Calculated properties

Compound & Symmetry & Method & Cell volume per atom [Å³/atom] & measured \\
\hline
two-layer pseudowollastonite (CaSiO3) & C2/c & r2SCAN & 13.2 & volume 13.27 Å³/atom (diffraction) \\
Tl2SnP2S6 & P-3 & rev-vdW-DF2 & 24.5 & - \\
V3RhH & Pm-3m & r2SCAN+rVV10 & 11.1 & - \\
orthorhombic NiRb$_{2}$Te$_{2}$ & Immm & r2SCAN & 34.0 & - \\